WMn2Zn (P4/mmm) was studied in PET-OMat-S (machine-learned potential), where its average volume per atom equals 13 Å3/atom. TiWAl6 (#12) (-1% uniaxial strain along [100]) was studied in MACE-MPA-0 (machine-learned potential), where its average volume per atom equals 15 Å3/atom. Pd2AuTl (#131) was studied in PET-OMat-S (machine-learned potential), where its average volume per atom equals 18 Å3/atom. Sr2SiO4 (#139) was studied in MACE-MPA-0+D3(BJ) (machine-learned potential), where its average volume per atom equals 12 Å3/atom. Au2Pd2SnBi (Cmcm) was studied in r²SCAN, where its average volume per atom equals 20 Å3/atom. delafossite AgAlO2 (#166) (-0.8% uniaxial strain along [1-100]) was studied in HSE, where its average volume per atom equals 11 Å3/atom. Experiment gives unstrained AgAlO2 (P63/mmc) a volume of 11.09 Å³/atom (diffraction). Sc8Fe3RuPd4 (#139) (at 9 GPa) was studied in GGA-PBEsol, where its average volume per atom equals 15 Å3/atom. ScFeCr2O6 (#146) was studied in r²SCAN (remark: not the ground state), where its average volume per atom equals 10 Å3/atom.